Calculated properties

tetragonal LaPt2ScZn (I-4m2, No. 119), -3% biaxial strain in the (001) plane by DFT-r2SCAN → a-axis lattice constant 3.970 angstrom, unit-cell parameter c 12.86 angstrom, ρ_calc 10.48 g/cm³, average distance from each atom to its closest neighbor 2.773 angstrom, minimum distance from Zn to its nearest neighbors 2.681 angstrom, maximum first-shell Zn–neighbour separation r_max 2.807 angstrom
orthorhombic Ag2B (Pnnm, No. 58) by DFT-r2SCAN (remark: doubtful: it relaxed to a cell whose proportions differ from the given one's by over 8%) → mean density of states in a window of roughly ±0.2 eV centred on E_F 0.398 states/eV per atom
tetragonal Fe2Na2OS2 (I4/mmm, No. 139) by DFT-PBEsol → softest optical mode frequency at q = 0 (negative if unstable) 61.94 cm-1
Ba2ScAgO4 (P4/mmm) by DFT-r2SCAN → softest optical mode frequency at q = 0 (negative if unstable) 78.14 cm-1
rhombohedral As2BeRb4 (R-3m, No. 166), on the lattice of Cs4BeAs2 by DFT-r2SCAN (remark: doubtful) → static k value 9.8
fcc Cu by DFT-PBEsol → compression modulus 165 GPa; vs experiment: bulk modulus 137 GPa (300 K)
L10 VIr (P4/mmm) by DFT-r2SCAN → V/N 13.6 Å³ per atom; vs experiment: volume 14.00 Å³/atom (diffraction)
cubic CaCu4In (F-43m, No. 216), -1.5% uniaxial strain along [001] by DFT-PBEsol → mean density of states in a window of roughly ±0.2 eV centred on E_F 0.475 states/eV per atom, E_strained − E_unstrained 1.149 meV/atom, tension-positive uniaxial stress -1.551 GPa
tetragonal AsB5N4 (I-4, No. 82) by GFN1-xTB (tight binding) (remark: without LO-TO splitting) → maximum zone-center phonon frequency (no LO-TO splitting) 1030 cm-1
BaHfIrAl (F-43m) by DFT-r2SCAN (remark: doubtful) → ρ_calc 10.91 g/cm³
rhombohedral NbSe2 (R-3m, No. 166) by r2SCAN+D3(BJ) → mean density of states in a window of roughly ±0.2 eV centred on E_F 0.620 states/eV per atom, average Fermi velocity 4.322 10⁵ m/s
trigonal Cu2HfSc2 (P-3m1, No. 164), on the lattice of Sc2HfIr2 by DFT-HSE06 → mean density of states in a window of roughly ±0.2 eV centred on E_F 0.445 states/eV per atom
tetragonal GeSbZr (P4/nmm, No. 129), +1% uniaxial strain along [001] by OFR2 → V/N 20.9 Å³ per atom
hexagonal N2W (P-6m2, No. 187), -2.4% biaxial strain in the (10-10) plane by PET-OMAD-S (machine-learned potential) → V/N 9.1 Å³ per atom; vs experiment: unstrained N2W (R-3m): volume 13.18 Å³/atom (diffraction)
Ni2TaAl3 (Cmmm) by HISS → V/N 13.5 Å³ per atom
monoclinic AsHgI3Zn2 (Pm, No. 6) by r2SCAN+SOC → theoretical minimum direct band gap 1.254 eV
cubic NbTiVW (F-43m, No. 216), at 3 GPa by OFR2 → V/N 15.4 Å³ per atom
In4BiSb3S12 (Pm) by DFT-PBEsol → mean clamped-ion dielectric constant 10.40, directionally averaged long-wavelength refractive index 3.226
monoclinic Co6Lu3ScTi2 (Cm, No. 8) by DFT-PBEsol → theoretical energy gap 0.00 eV
monoclinic O12SeTe3 (P2, No. 3) by DFT-PBEsol → formation energy -0.74 eV atom⁻¹
orthorhombic AlBN2 (Pmc21, No. 26), -3.6% biaxial strain in the (100) plane by DFT-HSE06 → theoretical energy gap 5.82 eV
Ba2RuAlO6 (Fm-3m), +4.5% shear strain between [110] and [001] by HSE12 (remark: not the ground state; without LO-TO splitting) → maximum zone-center phonon frequency (no LO-TO splitting) 763 cm-1
hexagonal Al3PdSr2 (P-6m2, No. 187) by DFT-HSE06 → V/N 26.4 Å³ per atom
trigonal AlGa5P2Sb4 (P3m1, No. 156) by PET-OMAD-S (machine-learned potential) → G_Hill 29.53 GPa, Hill Young's modulus E_H 75.34 GPa, elastic constant C11 98.00 GPa, elastic constant C12 35.46 GPa, elastic constant C13 30.74 GPa, elastic constant C33 114.7 GPa
TiTaNbC3 (P4mm) by PET-OMat-S (machine-learned potential) → formation energy -0.70 eV atom⁻¹
Cs2CuAgPo2 (P-4m2) by DFT-HSE06 (remark: doubtful: it includes the strain energy of another functional's geometry) → mixing enthalpy with respect to P4/nmm CsAgPo and P4/nmm CsCuPo 14.11 meV/atom
orthorhombic AlBiInSb (Pmm2, No. 25) by DFT-HSE06 → theoretical minimum direct band gap 0.156 eV
monoclinic ordered SrZn0.5Cd1.5GeSi (C2, No. 5) by DFT-PBEsol (remark: doubtful: the cell and its end members may not have kept one structure) → mixing enthalpy with respect to I4mm SrZn2GeSi and I4mm SrCd2GeSi 10.91 meV/atom
InAl3As2Sb2 (R3m) by r2SCAN+SOC → V/N 27.5 Å³ per atom
rhombohedral Al2B2MgO7 (R32, No. 155) by DFT-r2SCAN → V/N 11.8 Å³ per atom
wurtzite MgSe by DFT-PBEsol → V/N 26.1 Å³ per atom
cubic F6MnNbRb2 (Fm-3m, No. 225) by DFT-r2SCAN → theoretical energy gap 1.18 eV